Simulation summary

Within r²SCAN+D3(BJ)-ATM, AgAlTe2 (Amm2) is found to have a volume of 27.4 A^3/atom. In experiments on AgAlTe2 (I-42d), the volume is 29.31 Å³/atom (diffraction).

W3Pt (Pm-3m) was studied in LDA, where its computed band-gap energy equals 0.00 eV.

Within PET-OMat-S (machine-learned potential), a sheet of GeSe (remark: without LO-TO splitting) is found to have a highest optical phonon frequency at Γ of 232 1/cm.

Ge3Si5 (P3m1) (-3% biaxial strain in (0001), no Poisson relaxation) was studied in MACE-MPA-0 (machine-learned potential), where its E_strain equals 26.16 meV atom⁻¹ and its avg. in-plane stress (+ = tension) equals -6.889 GPa.

Cs2LiFeF6 (P-3m1) was studied in HSEsol, where its magnetic moment per atom equals 0.50 μ_B/atom.

Within PBEsol, In6GaSb7 (R3m) (+1.6% biaxial strain in the (0001) plane) (remark: doubtful) is found to have a near-Fermi-level density of states (DOS, window half-width ≈ 0.4 eV) of 0.072 states/eV per atom.

Pb3ZrTi2O9 (Pmm2) ((010) biaxial strain, ε = -4.5%) was studied in PBEsol, where its volume equals 12.5 A^3/atom.

Within rVV10, PbZnO2 (Pmma) (using the SnZnO2 cell parameters) (remark: doubtful) is found to have a harmonic mean of the directional hole effective masses of 1.112 m_e.

Within PET-OMat-S (machine-learned potential), Nb2CAs MAX phase (P63/mmc) (+2.4% biaxial strain in the (0001) plane) is found to have an E_strain of 16.92 meV atom⁻¹ and an avg. in-plane stress (+ = tension) of 7.142 GPa.

Within PBE, CrMoO6 (P4/n) (remark: doubtful) is found to have a volume of 14.8 A^3/atom.

orthorhombic silver sulfate (Fddd) ((100) biaxial strain, ε = -1%) was studied in PET-OMAD-S+D3(BJ) (machine-learned potential), where its volume equals 13.0 A^3/atom. As measured, unstrained Ag2SO4 (Fddd) has a volume of 13.40 Å³/atom (diffraction).

Within PET-OMat-S (machine-learned potential), PbCdGeS4 (I-4) ((001) biaxial strain, ε = +2.4%) is found to have an E_strain of 2.540 meV atom⁻¹ and an avg. in-plane stress (+ = tension) of 0.641 GPa.

Within PBEsol, wurtzite cadmium sulfide ((0001) biaxial strain, ε = +1%) is found to have an ε⊥ (normal to the (0001) plane) of -0.959 %.

Ba2PbGeF12 (C2/m) (uniaxial [010] strain of -4.5%) was studied in PBEsol, where its conduction-band effective mass equals 1.21 m_e.

Within LDA, Hf2NbN3 (Cmmm) (remark: doubtful) is found to have a near-Fermi-level density of states (DOS, window half-width ≈ 0.4 eV) of 0.368 states/eV per atom.

L12 Ni3Fe (Pm-3m) was studied in PBEsol, where its near-Fermi-level density of states (DOS, window half-width ≈ 0.2 eV) equals 0.718 states/eV per atom, its average Fermi velocity equals 3.074 10⁵ m/s, its spin polarization near the Fermi level equals -57.17 %, its isotropic shear modulus μ (Hill approximation) equals 110.5 GPa, its aggregate Young's modulus Y (VRH) equals 285.1 GPa and its elastic stiffness coefficient c11 equals 319.1 GPa. Experiment gives Ni3Fe (Pm-3m) a C11 of 246 GPa (298 K).

Within PBE, La2Bi (I4/mmm) ((001) biaxial strain, ε = +0.75%) is found to have a near-Fermi-level density of states (DOS, window half-width ≈ 0.2 eV) of 1.343 states/eV per atom.

Within HSE06@PBE, BaSe (barium selenide) (Fm-3m) (using the BaTe cell parameters) is found to have a computed Eg^dir of 3.045 eV. In the lab, unstrained BaSe (NaCl type, Fm-3m) shows a smallest direct gap of 3.66 eV (single crystal, 2 K, direct gap at X point).

DyY2MnC7 (Cmcm) was studied in PBE, where its volume equals 12.0 A^3/atom.

Mo2Co3Ni3 (Pmmm) was studied in optB86b-vdW, where its density of states at the Fermi level equals 1.212 states/eV per atom.

Within PBE, a nanosheet of VSeTe is found to have a maximum local spin moment of 1.062 μ_B.

Sr2ZrTiO6 (I4/m) ((110) biaxial strain, ε = -1.5%) was studied in PBEsol, where its c-axis lattice parameter equals 7.963 angstrom, its ρ equals 5.451 g/cm3, its average distance from each atom to its closest neighbor equals 2.080 angstrom, its shortest O–X distance (X in the first shell) equals 1.931 angstrom, its longest center-to-vertex distance in the O coordination polyhedron equals 2.090 angstrom and its ε⊥ (normal to the (110) plane) equals 0.959 %.

SrVAs2 (P21/c) was studied in PET-OMat-S (machine-learned potential) (remark: without LO-TO splitting), where its highest optical phonon frequency at Γ equals 339 1/cm.

Within MACE-MPA-0 (machine-learned potential), Na4PtO4 (I4/m) (remark: without LO-TO splitting) is found to have a highest optical phonon frequency at Γ of 589 1/cm.

Within rev-vdW-DF2, a nanosheet of Ga6Se5S is found to have a computed Eg^dir of 1.893 eV.

A sheet of YLuCl6 (+3% biaxial strain in its plane) was studied in r2SCAN, where its wavenumber of the lowest-lying optical phonon at the Brillouin zone centre (negative if imaginary) equals 54.89 1/cm.

Within PET-OMat-S (machine-learned potential), Ba2HfVS6 (P-3m1) is found to have a wavenumber of the lowest-lying optical phonon at the Brillouin zone centre (negative if imaginary) of -50.16 1/cm.

Within r2SCAN, VTiCN (Cm) is found to have a formation energy of -1.23 eV/atom.

Within r2SCAN, GeSi5 (P3m1) is found to have an isotropic shear modulus μ (Hill approximation) of 67.66 GPa, an aggregate Young's modulus Y (VRH) of 163.5 GPa, an elastic stiffness coefficient c11 of 191.8 GPa, an elastic stiffness coefficient c12 of 49.22 GPa and an elastic stiffness coefficient c13 of 39.20 GPa.

CuAlAsBr (I212121) ((001) biaxial strain, ε = -0.8%) was studied in PBE+D3(BJ), where its computed Eg^dir equals 1.147 eV.

Within MACE-MPA-0 (machine-learned potential), LaTiAl2O6 (I-42m) is found to have a formation energy of -3.09 eV/atom.

ScGaAl2O6 (R3) (uniaxial [0001] strain of +1.5%) was studied in PW91, where its conduction-band effective mass equals 0.47 m_e.